{"formula": "Mg2SnO4", "sg": "Pbam", "xc": "MACE-MPA-0 (machine-learned potential)", "mean atomic volume [Å^3/atom]": 11.5}
{"formula": "L12 Pt3Fe", "xc": "revPBE", "remark": "not the ground state", "maximum spin magnetic moment on a single atom [μ_B]": 3.284, "measured": "ordered moment 3.3 μB (for Fe, in the phase with alternating ferromagnetic (110) sheets, on a bulk sample)"}
{"formula": "CoCl3", "sg": "P6_3/mcm", "xc": "rev-vdW-DF2", "ΔEf [eV atom⁻¹]": -0.77}
{"formula": "SnGeSi4", "sg": "Imm2", "case": "(010) surface, 4.0 Å film, hydrogen-capped", "xc": "HSE06", "theoretical Eg^dir [eV]": 2.312}
{"formula": "HfSi2N4", "sg": "Pm", "case": "neutral vacancy on the nitrogen sublattice (V_N) (site 2 of 8), 28-atom cell", "xc": "rSCAN", "maximum spin magnetic moment on a single atom [μ_B]": 0.164}
{"formula": "Ti2CN", "sg": "Pmmn", "case": "(100)-oriented surface, 7.5 Å film", "xc": "optB88-vdW", "workfunction [eV]": 3.88}
{"formula": "ordered In0.5Ga0.25Al0.25N", "sg": "I-4", "case": "titanium incorporated on the indium sublattice (Ti_In) (site 2 of 2), 1 in 8", "xc": "WC", "theoretical largest gap near EF [eV]": 1.403, "theoretical energy gap between occupied and unoccupied states [eV]": 0.000}
{"formula": "ZnCd2Hg3S3Te3", "sg": "Cm", "case": "(010)-oriented surface, 13.0 Å film", "xc": "HSE06", "E_vac − E_VBM [eV]": 5.79}
{"formula": "NaH", "sg": "Fm-3m", "case": "(110) surface, 11.9 Å film", "xc": "PET-MAD-S 1.6 (machine-learned potential)", "E_surf [J/m^2]": 0.56}
{"formula": "WZrS4", "sg": "P-6m2", "case": "neutral vacancy on the tungsten sublattice (V_W), 24-atom cell, from the pure elements", "xc": "PET-MAD-S 1.6 (machine-learned potential)", "remark": "doubtful: it includes the strain energy of another functional's geometry", "defect formation enthalpy ΔHf [eV]": 5.15}
{"formula": "delta-Pd2Al3", "sg": "P-3m1", "case": "(0001)-oriented surface, 10.4 Å film", "xc": "r2SCAN", "DOS near EF (about ±0.2 eV) [states/eV per atom]": 0.201}
{"formula": "zinc-blende MgSe", "sg": "F-43m", "case": "(110) surface, 10.5 Å film", "xc": "PBEsol", "CBM depth below vacuum [eV]": 3.54}
{"formula": "Ni3Al2Sb2", "sg": "Cm", "xc": "PBE", "ΔEf [eV atom⁻¹]": -0.31}
{"formula": "PbGeSSe", "sg": "Pmn2_1", "case": "(100)-oriented surface, 8.0 Å film", "xc": "PBE", "remark": "doubtful: it includes the strain energy of another functional's geometry", "E_surf [J/m^2]": 0.16}
{"formula": "SnGe2Si9", "sg": "P31m", "xc": "r2SCAN", "orientationally averaged effective hole mass (harmonic average) [m_e]": 0.205, "modulus of rigidity (Hill average) [GPa]": 61.05, "polycrystalline Young's modulus (Hill) [GPa]": 148.2, "highest phonon frequency at q = 0 for the cell used in the calculation [cm^-1]": 483.4, "mixing enthalpy with respect to P3m1 SnSi3 and P3m1 GeSi3 [meV/atom]": -2.913, "Voigt-Reuss-Hill Poisson ratio ν_VRH": 0.213}
{"formula": "L12 LaSn3", "xc": "PBE", "density [g/cm³]": 7.366, "avg. NN distance rNN [Å]": 3.404, "a [Å]": 4.815, "average distance from Sn to its 12 nearest neighbors [Å]": 3.404, "measured": "a = 4.782 Å (ordered Cu3Au type)"}